Computed values

At the HSE06 level, Mg2Cu3SbO6 (space group R-3c, no. 167) (-2.4% biaxial strain in the (10-10) plane) shows a calculated smallest direct gap of 2.690 eV. At the sX-LDA level, La3CuTiS7 (space group P63, no. 173) shows a calculated smallest direct gap of 2.472 eV. At the LDA level, CuAsN2 (space group I-42d, no. 122) (on the lattice of CuPN2) shows a calculated smallest direct gap of 1.035 eV. At the GW (G0W0@PBEsol) level, InOBr (space group Pmmn) (on the lattice of TlOBr) shows a calculated smallest direct gap of 3.524 eV. According to HSE06, Sr3CoN3 (space group Cmcm, no. 63) has a calculated smallest direct gap of 1.503 eV and a largest spin moment on one atom of 1.687 μB. At the PBEsol level, FeGa3 (space group P42/mnm, no. 136) (+2.25% shear strain between [100] and [001]) shows a calculated smallest direct gap of 0.613 eV. According to DD-r²SCANH, SrTiV2O8 (space group P-3m1) has a calculated smallest direct gap of 4.523 eV. At the HSE06 level, Ga4Al3InAs6P2 (space group Cm, no. 8) shows a calculated smallest direct gap of 1.791 eV. According to evGW0@r²SCAN, Cu3PSe4 (space group Pmn21) (+3% uniaxial strain along [100], other dimensions held) (remark: doubtful: the result may owe much to the strain of another method's geometry) has a calculated smallest direct gap of 0.565 eV. Measurements on unstrained Cu3PSe4 (Pmn21) find a band gap of 1.35 eV (optical band gap). According to HSE06, In3GaAs4 (space group Amm2, no. 38) has a calculated smallest direct gap of 0.610 eV. When In3GaAs4 (alloy, F-43m) is measured, the band gap is 0.57 eV (13 K, photoluminescence). According to HSE06, Mn2GeSe4 (space group I-42m, no. 121) (-2.4% uniaxial strain along [001]) has a calculated smallest direct gap of 2.449 eV and a largest spin moment on one atom of 4.341 μB. At the GW (G0W0@PBEsol) level, ScNbF8 (space group Amm2, no. 38) shows a calculated smallest direct gap of 8.180 eV and a median energy of the optical transitions of 13.91 eV. According to HISS, CsGeBiCl6 (space group P312, no. 149) has a calculated smallest direct gap of 4.452 eV, an elastic constant C11 of 6.00 GPa, an elastic constant C12 of 33.40 GPa, an elastic constant C13 of 9.14 GPa, an elastic constant C33 of 13.28 GPa and an elastic constant C44 of 5.27 GPa. At the PBEsol0 level, Sc5AlN6 (space group P4/mmm, no. 123) shows a calculated smallest direct gap of 1.627 eV. At the B3LYP level, SiF4 (space group C2/c) shows a calculated smallest direct gap of 10.52 eV. At the r2SCAN level, Ga2F3 (space group C2/m, no. 12) shows a calculated smallest direct gap of 3.030 eV. At the DSH level, Li2CuPS4 (space group I-42m, no. 121) shows a calculated smallest direct gap of 3.444 eV and a median energy of the optical transitions of 7.770 eV. At the r2SCAN level, Hg2Zn5S7 (space group I-4m2, no. 119) (-3% biaxial strain in the (001) plane, other dimensions held) shows a calculated smallest direct gap of 1.221 eV. At the HSE06 level, alpha-TeO2 (space group P41212) (-1% uniaxial strain along [001]) shows a calculated smallest direct gap of 4.211 eV. As measured, unstrained TeO2 (alpha-TeO2 (paratellurite), P41212) has a smallest direct gap of 3.79 eV (powder, diffuse reflectance spectroscopy). According to r2SCAN, BaBPO5 (space group P3221) has a calculated smallest direct gap of 6.426 eV. According to HSE06+D3, HfS3 (space group P21/m, no. 11) (-0.5% uniaxial strain along [010]) has a calculated smallest direct gap of 1.951 eV, an energy relative to the unstrained cell of 0.275 meV/atom and a uniaxial stress, positive in tension of -0.783 GPa. In the lab, HfS3 (monoclinic ZrSe3-type, P21/m) shows a smallest direct gap of 2.3 eV (nanostructure, UV-vis-NIR absorption). According to PBEsol, GaAlSTeSe (space group P1) (-0.5% biaxial strain in the (100) plane) has a calculated smallest direct gap of 1.766 eV. At the PBEsol level, chalcopyrite CdSiAs2 (space group I-42d, no. 122) (-1.5% biaxial strain in the (100) plane) shows a calculated smallest direct gap of 0.648 eV. In experiments on unstrained CdSiAs2 (I-42d), the band gap is 1.55 eV. At the PBEsol level, Ca2SrUO6 (space group R-3, no. 148) shows a calculated smallest direct gap of 2.340 eV.